Computed values

| Formula | Space group | System | Theory | Result | measured |
|---|---|---|---|---|---|
| In3AlF6 | Immm | - | DFT-HSE06 | calculated band-gap energy 3.53 eV | - |
| Al2CS | I-42d, no. 122 | compare: mixture | RPBE against the same mixture relaxed again | RPBE energy relative to the mixture of competing phases -17 meV/atom | - |
| dimorphite (As4S3) | Pnma, no. 62 | (101) surface | r2SCAN+D4 | surface energy σ 0.13 J m-2 | - |
| Ca2BN2F | Pnma, no. 62 | - | DFT-r2SCAN | shear modulus μ 31 GPa; modulus of elasticity in tension 84 GPa | - |
| Sn5GaMn6Zr | P-6m2, no. 187 | - | DFT-r2SCAN | heat of formation -0.16 eV per atom | - |
| Ge2Sb2Se5 | P-3m1 | - | r2SCAN+rVV10 | heat of formation -0.23 eV per atom | - |
| AlBaKH6 | Pnma, no. 62 | - | DFT-r2SCAN | theoretical density 2.80 g cm⁻³; cohesion energy 2.71 eV per atom | - |
| FeB-type MnB | Pnma | - | DFT-r2SCAN | average volume per atom 8.3 A^3/atom | volume = 8.59 Å³/atom (300 K, diffraction) |
| FeBa3O5 | Pnma, no. 62 | - | DFT-HSE06 | calculated direct band gap 1.84 eV; theoretical density 5.74 g cm⁻³; energy relative to competing phases 16 meV/atom | - |
| alpha-ZnP2 | P43212 | - | DFT-HSE06 | calculated band-gap energy 2.16 eV | band gap = 2.1 eV (single crystal, indirect gap) |
| YCr2B6 | Immm | - | DFT-r2SCAN | pressure coefficient dν/dP of the highest optical mode at Γ 6.06 cm⁻¹ per GPa; Gruneisen parameter of the highest-frequency Gamma-point phonon 1.34; dω/dP of the highest Raman-active mode 5.55 cm⁻¹ per GPa; γ_min for Γ-point modes with ω > 50 cm⁻¹ 0.52; bulk modulus K under hydrostatic loading 202 GPa; frequency of the highest optical mode at q = 0 neglecting LO–TO splitting 912 1/cm | - |
| ordered HgGeAs1.5P0.5 | C2, no. 5 | - | DFT-HSE06 | theoretical density 6.76 g cm⁻³; energy relative to competing phases 21 meV/atom | - |